{"formula": "α-Si3N4", "sg": "P31c", "case": "-2% biaxial strain in the (0001) plane", "xc": "DFT-PBE", "hole effective mass m_h* harmonically averaged over directions [m0]": 1.537}
{"formula": "L12 TiCo3", "xc": "DFT-PBEsol", "V/N [Å^3/atom]": 11, "experiment": "volume = 11.38 Å³/atom (diffraction)"}
{"formula": "KYTi2O6", "sg": "P4/mmm", "xc": "DFT-PBEsol", "enthalpy of formation [eV/atom]": -3.1}
{"formula": "trigonal elemental selenium", "sg": "#154", "case": "+1.6% biaxial strain parallel to (0001)", "xc": "r²SCAN+D3(BJ)", "theoretical bandgap energy [eV]": 0.8, "experiment": "unstrained Se (grey (trigonal), P3121): band gap = 1.8 eV"}
{"formula": "Mg2BVO6", "sg": "R3", "case": "-1.5% uniaxial strain along [11-20]", "xc": "DFT-PBEsol", "hole effective mass m_h* harmonically averaged over directions [m0]": 2.262, "strain energy E_s [meV per atom]": 1.724, "applied uniaxial stress (σ > 0 for tension) [GPa]": -3.782}
{"formula": "Al2NP", "sg": "#156", "case": "-2.25% biaxial strain parallel to (10-10)", "xc": "optB86b-vdW", "strain energy E_s [meV per atom]": 12.08, "mean biaxial stress (tension positive) [GPa]": -5.728}
{"formula": "GeSnO2", "sg": "#99", "xc": "DFT (LDA)", "theoretical min. direct gap [eV]": 1.562}
{"formula": "YLuO3", "sg": "R-3c", "xc": "SevenNet-0 (machine-learned potential)", "elastic stiffness c11 [GPa]": -2971, "elastic stiffness c12 [GPa]": 3394, "elastic stiffness c13 [GPa]": 67.14, "elastic stiffness c33 [GPa]": 157.3, "elastic stiffness c44 [GPa]": 41.60}
{"formula": "CuBiSCl2", "sg": "#63", "xc": "PBE+D3(BJ)", "V/N [Å^3/atom]": 21, "experiment": "volume = 21.81 Å³/atom (diffraction)"}
{"formula": "W3MoS4Te4", "sg": "#6", "xc": "DFT (LDA)", "mean density of states in a window of roughly ±0.4 eV centred on E_F [states/eV per atom]": 0.320}
{"formula": "ZrPt2Se6", "sg": "#164", "xc": "rev-vdW-DF2", "unit cell dimension a [Å]": 3.760, "c [Å]": 16.37, "calculated density [g/cm3]": 7.913, "⟨d_NN⟩ [Å]": 2.587, "minimum distance from Pt to its nearest neighbors [Å]": 2.527, "d_max from Pt to its first coordination shell [Å]": 2.536}
{"formula": "Ni6GaSi", "sg": "#123", "case": "-1% [110] uniaxial strain", "xc": "DFT (LDA)", "mean density of states in a window of roughly ±0.2 eV centred on E_F [states/eV per atom]": 0.923, "strain energy E_s [meV per atom]": 0.960, "applied uniaxial stress (σ > 0 for tension) [GPa]": -2.972}
{"formula": "KLiS", "sg": "#194", "xc": "DFT-PBEsol", "bulk modulus [GPa]": 29}
{"formula": "carborundum", "sg": "#187", "case": "+1.2% biaxial strain parallel to (0001)", "xc": "r²SCAN+rVV10", "V/N [Å^3/atom]": 14, "experiment": "unstrained SiC (R3m): volume = 10.33 Å³/atom (diffraction)"}
{"formula": "chromium disilicide", "sg": "#225", "xc": "DFT-PBEsol", "magnetic moment per atom [μ_B/atom]": 0.9}
{"formula": "NaMgF3", "sg": "Pnma", "case": "+2.25% biaxial strain in the (001) plane", "xc": "DFT (r2SCAN)", "static dielectric constant": 7}
{"formula": "SiGe", "sg": "#119", "case": "+1% [110] uniaxial strain", "xc": "GW (G0W0 from PBE)", "theoretical min. direct gap [eV]": 0.969}
{"formula": "HfSnS4", "sg": "#156", "xc": "MACE-MPA-0+D3(BJ) (machine-learned potential)", "V/N [Å^3/atom]": 22}
{"formula": "cubic SrTiO3", "sg": "Pm-3m", "case": "+1.5% uniaxial strain along [001], other dimensions held", "xc": "r²SCAN0", "theoretical bandgap energy [eV]": 4.2, "experiment": "unstrained SrTiO3 (perovskite, Pm-3m): band gap = 3.3 eV"}
{"formula": "hcp elemental magnesium", "case": "-2.4% biaxial strain parallel to (11-20)", "xc": "PET-OMAD-S (machine-learned potential)", "V/N [Å^3/atom]": 22, "experiment": "unstrained Mg (P63/mmc): volume = 23.24 Å³/atom (diffraction)"}
{"formula": "Ga2PSb", "sg": "#160", "xc": "MACE-MPA-0 (machine-learned potential)", "lowest zone-center optical phonon frequency (negative if imaginary) [cm-1]": 56.68}
{"formula": "SnSi2CGe2", "sg": "#156", "case": "P = 5 GPa", "xc": "WC+SOC", "mean density of states in a window of roughly ±0.4 eV centred on E_F [states/eV per atom]": 0.142}
{"formula": "BaSrZr2O6", "sg": "#225", "xc": "DFT-PBEsol", "calculated density [g/cm3]": 5.835, "⟨d_NN⟩ [Å]": 2.248, "unit cell dimension a [Å]": 8.306, "average distance from the Zr site to its 6 nearest neighbors [Å]": 2.076}
{"formula": "AuLi5Cl6", "sg": "#146", "xc": "DFT-PBE", "average electron effective mass [m0]": 0.60}